Calculated properties

compound, symmetry, case, observed, method, result
BaSrF4, P4/nmm, "(100) surface, 4.2 Å film", -, r2SCAN, average distance from each atom to its closest neighbor 2.453 Å; distance between the top and bottom atomic planes of the slab 2.215 Å; minimum nearest-neighbour distance 2.368 Å
B20 manganese silicide, -, "(001) facet, 4.5 Å film", -, PBEsol, magnetic moment 1.06 μB per atom
TiP-type HfAs, P63/mmc, "(11-20) surface, 7.5 Å film", -, PBEsol, DOS within ~0.2 eV of EF 0.536 states/eV per atom
ordered Ga₀.₆Al₀.₄Sb, "R3m, #160", "(112̄0) facet, 8.8 Å film", -, AM05, ionisation energy 4.53 eV
caesium chloride, -, "(001)-oriented film, about 11 Å thick, with Tl for the outermost Cs", -, PBEsol, calculated Eg (direct) 3.315 eV
Co₃NV, "Pm3̄m, #221", -, -, PBE, calculated bandgap energy 0.00 eV
ordered CdTe₀.₅Se₀.₅, "P4̄m2, #115", -, -, PBEsol, transverse acoustic velocity vT in polycrystalline form 1.593 km/s; elastic Debye temperature θD 169.7 K
B2CSe, R3m, "sheet, 1 layer", -, HSE06@PBE, calculated bandgap energy 1.46 eV
zinc-blende aluminium phosphide, "F4̄3m, #216", "aluminum-site zinc, 1 in 27", "undoped AlP (F-43m): band gap = 2.45 eV (300 K, indirect absorption edge)", PBE, calculated largest gap near EF 1.550 eV; calculated energy separation between the highest filled and lowest empty states 0.000 eV
SSeSi, "P3m1, #156", "nanosheet, 1 layer", -, r2SCAN+D3(BJ), cleaving energy 0.32 J/m2
Co3Cu2, Immm, "(001) surface, 12.6 Å film", -, r2SCAN, magnetic moment 1.08 μB per atom
CN₂Ti₃, "I4/mmm, #139", -, -, r2SCAN, DOS within ~0.4 eV of EF 0.329 states/eV per atom